Computed values

HSE06 run on Al3CuNiPdY3 [P3] finished: DOS within ~0.4 eV of E_F = 0.541 states/eV per atom
HSE06 run on Cr4WSc [F-43m] finished: DOS within ~0.4 eV of E_F = 0.411 states/eV per atom, Voigt–Reuss–Hill shear modulus = 80.47 GPa, polycrystalline Young's modulus (Hill) = 217.5 GPa, elastic constant C11 = 317.6 GPa, elastic constant C12 = 206.6 GPa, elastic constant C44 = 103.2 GPa
r²SCAN run on ordered MoIn0.5Ga0.5O4 [C2] finished: ΔE_f = -1.95 eV/atom
HSE06 run on SnCuLa3S7 [P63], As substituting for S (site 3 of 3), substitution level 1/28 finished: theoretical largest energy gap near the Fermi level = 1.482 eV, theoretical E_LUMO − E_HOMO = 0.993 eV, net spin magnetization integrated over the cell = 1 μB, maximum local spin moment = 0.311 μB
PET-OMAD-S (machine-learned potential) run on BiSn2Pd9 [P4/mmm] finished: elastic constant C44 = 57.20 GPa, Poisson's ratio ν_H in the Hill approximation = 0.347
LDA run on SnZrBr6 [R-3], (11-20) surface, 17.1 Å film finished: theoretical E_g^dir = 1.644 eV
r2SCAN+rVV10 run on Cu2Al2S3Se [C2], Co substituting for Cu, 1 in 8 finished: net spin magnetization integrated over the cell = 2 μB, maximum local spin moment = 1.777 μB
HSE06 run on rock-salt InAs, (110)-oriented surface, t_film = 4.0 Å (remark: doubtful: it includes the strain energy of another functional's geometry) finished: γ_surf = 0.40 J/m2; vs experiment: InAs (F-43m): surface energy 0.43 J/m² (single crystal, (110) face, indentation)
PBEsol run on Al3Ru [P42/mnm], (001)-oriented surface, t_film = 9.8 Å finished: γ_surf = 2.16 J/m2
r2SCAN+rVV10 run on CrCsP2S7 [C2], Sb substituting for S (site 4 of 4), substitution level 1/28 finished: net spin magnetization integrated over the cell = 11 μB, maximum local spin moment = 2.924 μB
LDA run on Co [P6/mmm] finished: net spin moment = 1.56 μ_B/atom; vs experiment: Co (P63/mmc): saturation moment per atom 1.715 μB (single crystal, Magnetic balance from -183 degC up)
MACE-MPA-0 (machine-learned potential) run on A15 V3Ge [Pm-3n], Sb substituting for Ge, substitution level 1/8 finished: substitution energy = 0.94 eV
HSE06 run on Rb2SnZn2Te4 [C2/m], (010) surface, 8.9 Å film finished: theoretical band-gap energy = 1.73 eV
r2SCAN+D3(BJ) run on SnNbS3Se [P3m1], P substituting for S (site 6 of 6), substitution level 1/18 finished: a-axis lattice constant = 3.566 Å, unit-cell parameter c = 23.82 Å, average distance from the impurity site to the 3 nearest atoms = 2.453 Å, change in average atomic volume = -0.118 %
HSE06 run on Ag3NaK2C6N6 [P-31m], neutral native K interstitial, 54-atom simulation cell, with respect to the elemental phases (remark: doubtful: it includes the strain energy of another functional's geometry) finished: defect formation energy = -0.44 eV
PBEsol+D3 run on Ca2GeP2 [Cmc21], neutral P-on-Ge antisite, 30-atom cell finished: theoretical E_LUMO − E_HOMO = 0.000 eV